First-principles data

crystal & space group & system & experiment & method & remark & result \\
\hline
hcp Cd & #194 & uniaxial [11$\bar{2}$0] strain of -0.75% & unstrained Cd (P63/mmc): volume 21.59 Å³/atom (diffraction) & HSE06 & - & volume 21.9 Å³/atom \\
Tl$_{2}$Ba$_{3}$O$_{5}$Se & #123 & - & - & SevenNet-0 (machine-learned potential) & without LO-TO splitting & highest zone-center phonon frequency 474 cm-1 \\
AlSc$_{2}$N$_{3}$ & #12 & - & - & PBEsol & - & calculated band gap 0.25 eV \\
Ag$_{3}$LiKNBr$_{2}$ & #160 & - & - & PET-OMat-S (machine-learned potential) & - & volume 22.6 Å³/atom \\
Ni2Ag3 & R-3m & - & - & r2SCAN+rVV10 & - & calculated band gap 0.00 eV \\
RuGe$_{2}$ & #12 & under 5 GPa pressure & - & r2SCAN+SOC & - & volume 15.1 Å³/atom \\
AlInGe$_{2}$ & #123 & - & - & SCAN & - & volume 19.9 Å³/atom \\
NaLa2TaO6 & P21/c & +1.5% shear strain between [010] and [100] & - & BEEF-vdW & - & energy relative to the unstrained cell 0.518 meV/atom; shear stress 0.759 GPa \\
AsSe5F & P1 & - & - & BEEF-vdW & doubtful: it relaxed to a cell whose proportions differ from the given one's by over 8% & mean electron effective mass 0.89 m_e \\
Al2In2P3As & P3m1 & - & - & HSE06 & - & density 3.963 g/cm³; mean distance to the nearest neighbour 2.455 Å; lattice constant a 4.049 Å; lattice constant c 13.32 Å; mean distance from the In site to its 4 nearest neighbours 2.525 Å \\
MgSe & #160 & - & - & PET-OMAD-S (machine-learned potential) & - & elastic constant C44 9.51 GPa; Poisson's ratio (Hill average) 0.394; longitudinal speed of sound in a polycrystal 4.277 km/s; transverse speed of sound in a polycrystal 1.791 km/s; elastic Debye temperature 203.1 K \\
Al2BP3 & P3m1 & +1% uniaxial strain along [0001] & - & PET-OMat-S (machine-learned potential) & - & volume 17.9 Å³/atom \\
CuVAs & #129 & - & - & N12 & - & elastic constant C33 305.3 GPa; elastic constant C44 11.29 GPa; highest zone-centre vibration of the computed cell 344.0 cm⁻¹; Poisson's ratio (Hill average) 0.394; longitudinal speed of sound in a polycrystal 4.912 km/s; transverse speed of sound in a polycrystal 2.056 km/s \\
PtB$_{2}$O$_{4}$ & #15 & - & - & vdW-DF2 & - & volume 9.8 Å³/atom \\
CsC & #189 & - & - & PBEsol & - & lowest optical phonon at the zone centre (negative if imaginary) -42.07 cm⁻¹; mean electronic relative permittivity 3.246; long-wavelength refractive index (mean over directions) 1.802; birefringence (extraordinary less ordinary index) 0.072 \\
HgPbNa$_{2}$Cl$_{6}$ & #146 & uniaxial strain ∥ [1$\bar{1}$00]: +1.5%, transverse dimensions constant & - & LDA & - & energy relative to the unstrained cell 0.730 meV/atom; uniaxial stress, positive in tension 0.644 GPa \\
RhNb & #123 & - & volume 15.38 Å³/atom (diffraction) & PBEsol & - & volume 15.3 Å³/atom \\
AuMgBa$_{2}$ & #123 & - & - & PET-MAD-S 1.6 (machine-learned potential) & - & shear modulus (Hill average) 11.76 GPa; Young's modulus (Hill average) 30.26 GPa; elastic constant C11 39.55 GPa; elastic constant C12 13.80 GPa; elastic constant C13 19.21 GPa; elastic constant C33 29.88 GPa \\
Sb2SSeTe & P21/m & +3% biaxial strain in the (010) plane & - & HSEsol & - & calculated smallest direct gap 0.858 eV \\
Ni$_{2}$RhTi & #139 & - & - & PBEsol & - & longitudinal speed of sound in a polycrystal 6.229 km/s; transverse speed of sound in a polycrystal 3.280 km/s; elastic Debye temperature 474.2 K \\
ZnCu$_{2}$Cl$_{4}$ & #111 & - & - & PET-OMat-S (machine-learned potential) & - & shear modulus (Hill average) 11.28 GPa; Young's modulus (Hill average) 29.68 GPa; elastic constant C11 35.53 GPa; elastic constant C12 21.09 GPa; elastic constant C13 23.03 GPa; elastic constant C33 35.38 GPa \\
Cr5S4 & I4/m & - & - & PBEsol+DMFT & not the ground state & calculated band gap 0.00 eV \\
Zr$_{2}$Hf$_{2}$GeSi & #5 & - & - & PET-MAD-S 1.6 (machine-learned potential) & - & shear modulus (Hill average) 77.84 GPa; Young's modulus (Hill average) 190.4 GPa; highest zone-centre vibration of the computed cell 309.1 cm⁻¹; energy of mixing from Hf4GeSi and Zr4GeSi in the I422 structure 4.298 meV/atom; Poisson's ratio (Hill average) 0.223; longitudinal speed of sound in a polycrystal 4.883 km/s \\
BiMgRbBr$_{6}$ & #149 & at the lattice parameters of CsMgBiBr$_{6}$ & - & AM05 & doubtful: it relaxed to a cell whose proportions differ from the given one's by over 8%; without LO-TO splitting & highest zone-center phonon frequency 252 cm-1 \\
Cs5CuSb2 & R-3m & - & - & PBEsol & - & formation energy -0.36 eV/atom \\
Ti$_{2}$Ca$_{3}$O$_{7}$ & #139 & at the lattice parameters of Sr$_{3}$Ti$_{2}$O$_{7}$ & unstrained Ti2Ca3O7 (Cmc21): band gap 3.94 eV (single crystal, 300 K, optical absorption) & optB86b-vdW+U & - & calculated band gap 2.28 eV \\
BeO & #216 & - & BeO (P63mc): volume 6.90 Å³/atom (diffraction) & MACE-MPA-0 (machine-learned potential) & - & volume 7.0 Å³/atom \\
BeKSb & #194 & - & - & PET-OMat-S (machine-learned potential) & without LO-TO splitting & highest zone-center phonon frequency 485 cm-1 \\
Rb2TlInTe2 & Pm & - & - & PBEsol+D3(BJ) & - & mean electron effective mass 0.57 m_e \\
GeBi$_{4}$STe$_{6}$ & #164 & - & - & HSE06 & - & mean electron effective mass 0.22 m_e \\
InLuSe$_{2}$ & #160 & (0001)-plane biaxial strain: -1% & - & r²SCAN & without LO-TO splitting & highest zone-center phonon frequency 170 cm-1 \\
GaPdV & #189 & - & - & r²SCAN & - & net magnetic moment 0.66 μB/atom \\